Calculations on CrBr3 in R-3 (-0.5% biaxial strain in the (0001) plane) with rev-vdW-DF2 yield a relative change in the (0001) interplanar spacing of 0.244 %. Calculations on ordered CdS0.5Se0.5 in P3m1, no. 156 (ε_biax = +0.75% in the (0001) plane) with PBEsol yield a lowest zone-centre optic mode frequency (negative when imaginary) of 37.13 cm⁻¹. With HSE06, we obtain for AlBN2 in Pmma, no. 51 a theoretical min. direct gap of 4.041 eV. Calculations on Na2Nb3S6 in R32, no. 155 (+2% axial strain in the [0001] direction) with PBEsol (remark: doubtful) yield a mean density of states in a window of roughly ±0.4 eV centred on EF of 0.304 states/eV per atom. Calculations on Nb3ReS4Se4 in P3m1, no. 156 (ε_biax = -2% in the (0001) plane) with r2SCAN+D3(BJ) yield a volume of 19.6 A^3/atom. With PBE, we obtain for MnPt3O8 in C2/m (+1.5% biaxial strain in the (001) plane, other dimensions held) an average nearest-neighbor distance ⟨dNN⟩ of 1.981 Å, a distance from platinum to the closest atom in its first coordination shell of 2.022 Å and a maximum distance from Pt to its first-shell neighbors of 2.055 Å. With vdW-DF-cx, we obtain for manganese diboride in P6/mmm, no. 191 (remark: not the ground state) a volume of 7.5 A^3/atom. When it is measured, the volume is 7.93 Å³/atom (diffraction). With r²SCAN, we obtain for ordered Ge0.375Si0.625 in Cm, no. 8 (ε_biax = +3% in the (100) plane) a unit cell dimension a of 13.95 Å, a lattice constant b of 4.020 Å, a c-axis length of 6.582 Å, a theoretical density of 3.248 g/cm^3, an average nearest-neighbor distance ⟨dNN⟩ of 2.394 Å and a distance from silicon to the closest atom in its first coordination shell of 2.372 Å.